{"formula": "tetragonal Nb₂S₅", "sg": "#139", "xc": "GGA-PBE", "average volume per atom [Å³/atom]": 35}
{"formula": "tetragonal TaWGeSi₃", "sg": "#99", "xc": "GGA-PBEsol", "average volume per atom [Å³/atom]": 14}
{"formula": "CdZnS2", "sg": "P3m1", "xc": "PBE+D3", "average volume per atom [Å³/atom]": 22}
{"formula": "monoclinic ZrLi₄CO₆", "sg": "#5", "xc": "r²SCAN", "average volume per atom [Å³/atom]": 11}
{"formula": "rhombohedral Ge₇Si₃", "sg": "#160", "case": "-1.6% isotropic strain within the (101̄0) plane", "xc": "GFN1-xTB (tight binding)", "average volume per atom [Å³/atom]": 23}
{"formula": "Hg2AsF", "sg": "R3m", "case": "at 2 GPa", "xc": "GGA-PBE", "average volume per atom [Å³/atom]": 25}
{"formula": "rock salt InN", "xc": "WC", "average volume per atom [Å³/atom]": 13, "experimental value": "InN (P63mc): volume 15.39 Å³/atom (diffraction)"}
{"formula": "IrNiGeSi", "sg": "Pmc21", "case": "+1.2% uniaxial strain along [001]", "xc": "GGA-PBEsol", "average volume per atom [Å³/atom]": 14}
{"formula": "monoclinic Cd₈Se₇Te", "sg": "#12", "xc": "r²SCAN", "average volume per atom [Å³/atom]": 24}
{"formula": "orthorhombic Nb₈C₅N", "sg": "#65", "case": "-0.5% isotropic strain within the (010) plane", "xc": "LDA", "average volume per atom [Å³/atom]": 12}
{"formula": "wurtzite InAs", "sg": "#186", "case": "-1% isotropic strain within the (112̄0) plane", "xc": "PET-OMat-S (machine-learned potential)", "average volume per atom [Å³/atom]": 29, "experimental value": "unstrained InAs (F-43m): volume 27.79 Å³/atom (diffraction)"}
{"formula": "rhombohedral Ge₂BiGaTe₅", "sg": "#160", "xc": "LDA", "average volume per atom [Å³/atom]": 28}
{"formula": "tetragonal SnPb₄Se₅", "sg": "#139", "case": "+2% isotropic strain within the (001) plane", "xc": "PET-OMAD-S (machine-learned potential)", "average volume per atom [Å³/atom]": 29}
{"formula": "tetragonal Al₃CuPd₃Pt", "sg": "#99", "case": "-2.4% isotropic strain within the (100) plane", "xc": "SevenNet-0 (machine-learned potential)", "average volume per atom [Å³/atom]": 14}
{"formula": "Ru7B3", "sg": "P63mc", "case": "-1% biaxial strain in the (10-10) plane", "xc": "r²SCAN", "average volume per atom [Å³/atom]": 11, "experimental value": "unstrained Ru7B3 (P63mc): volume 11.37 Å³/atom (diffraction)"}
{"formula": "rhombohedral SnCdSe₂", "sg": "#166", "xc": "GGA-PBE", "average volume per atom [Å³/atom]": 26}
{"formula": "L12 Pd3Mn", "sg": "Pm-3m", "xc": "r²SCAN", "average volume per atom [Å³/atom]": 15, "experimental value": "Pd3Mn (I4/mmm): volume 14.83 Å³/atom (diffraction)"}
{"formula": "spinel Lu₂MgS₄", "case": "I41/amd starting geometry", "xc": "MACE-MPA-0+D3(BJ) (machine-learned potential)", "average volume per atom [Å³/atom]": 23, "experimental value": "volume 23.44 Å³/atom (diffraction)"}
{"formula": "TiO₂-B", "case": "-3% isotropic strain within the (001) plane", "xc": "rigid-ion Morse (force field)", "remark": "doubtful: it relaxed to a cell whose proportions differ from the given one's by over 8%", "average volume per atom [Å³/atom]": 12, "experimental value": "unstrained TiO2 (P42/mnm): volume 10.41 Å³/atom (diffraction)"}
{"formula": "monoclinic Bi₂Cd₃S₂Cl₈", "sg": "#12", "xc": "PBE+D3", "average volume per atom [Å³/atom]": 27}
{"formula": "HfSiC2", "sg": "Cm", "xc": "SevenNet-0 (machine-learned potential)", "average volume per atom [Å³/atom]": 12}
{"formula": "Ga4TeSeS2", "sg": "P3m1", "xc": "SevenNet-0+D3(BJ) (machine-learned potential)", "average volume per atom [Å³/atom]": 24}
{"formula": "cubic KBH₄", "sg": "#216", "case": "ε_[110] = +1%, uniaxial", "xc": "r²SCAN", "average volume per atom [Å³/atom]": 12, "experimental value": "unstrained KBH4 (P42/nmc): volume 12.01 Å³/atom (diffraction)"}
{"formula": "NbWSe2Te2", "sg": "P3m1", "xc": "rev-vdW-DF2", "average volume per atom [Å³/atom]": 24}
{"formula": "rhombohedral ZnHgSeTe", "sg": "#160", "xc": "GGA-PBE", "average volume per atom [Å³/atom]": 30}
{"formula": "Cu2CdSnO4", "sg": "C2/m", "case": "-0.75% biaxial strain in the (001) plane", "xc": "GGA-PBEsol", "average volume per atom [Å³/atom]": 14}
{"formula": "hexagonal Ga₃NO₃", "sg": "#176", "case": "-0.5% isotropic strain within the (0001) plane", "xc": "GFN1-xTB (tight binding)", "average volume per atom [Å³/atom]": 14}
{"formula": "B2 KBr", "xc": "LDA", "average volume per atom [Å³/atom]": 28, "experimental value": "KBr (Fm-3m): volume 35.94 Å³/atom (diffraction)"}
{"formula": "tetragonal Cu₂LiNaSe₂", "sg": "#99", "case": "ε_[001] = -3%, uniaxial", "xc": "GGA-PBEsol", "average volume per atom [Å³/atom]": 17}
{"formula": "orthorhombic TiZr₃O₈", "sg": "#47", "xc": "r²SCAN", "average volume per atom [Å³/atom]": 11}
{"formula": "tetragonal Al₂NP", "sg": "#115", "xc": "r²SCAN", "average volume per atom [Å³/atom]": 15}
{"formula": "monoclinic BiScO₃", "sg": "#9", "xc": "MACE-MPA-0 (machine-learned potential)", "average volume per atom [Å³/atom]": 14, "experimental value": "BiScO3 (C2): volume 13.73 Å³/atom (diffraction)"}